crystal; space group; case; method; remark; result; measured
LaYPS; R3m; (11-20) surface, 6.1 Å film; r2SCAN+D3(BJ)+SOC; doubtful: it includes the strain energy of another functional's geometry; surface energy γ 1.5 J/m2; -
SrMg2Zn2; I4/mmm; -; optB88-vdW; doubtful: it includes the strain energy of another functional's geometry; formation energy per atom -0.2 eV/atom; -
monoclinic MgWO4; -; Se substituting for W, 1 in 8; HSEsol; -; "computed maximum gap around the Fermi energy 4.325 eV; computed energy of the lowest unoccupied state relative to the highest occupied state 4.325 eV"; undoped MgWO4 (wolframite, monoclinic, P2/c): band gap 4.06 eV
V3Cu2; I4/mmm; Pd substituting for Cu, 1 in 10; GGA-PBEsol; -; density of states within about 0.4 eV of the Fermi energy 0.789 states/eV per atom; -